Calculated properties

- wurtzite ZnO (P63mc), (10-10) surface, 11.4 Å film: PBE0@PBE ionization potential 7.8 eV [measured: ionisation energy 7.82 eV ((10-10) face)]
- ZrOSe (P4/nmm), (100)-oriented surface, 5.5 Å thick film: DFT (r2SCAN) ionization potential 5.1 eV
- CaF2, (111) film, about 13 Å thick, with Cl for the outermost F: HSE06@PBE ionization potential 9.6 eV
- SnGe₂SeTe₂ (P3m1), (112̄0)-oriented surface, 4.2 Å thick film: DFT (PBE) ionization potential 4.8 eV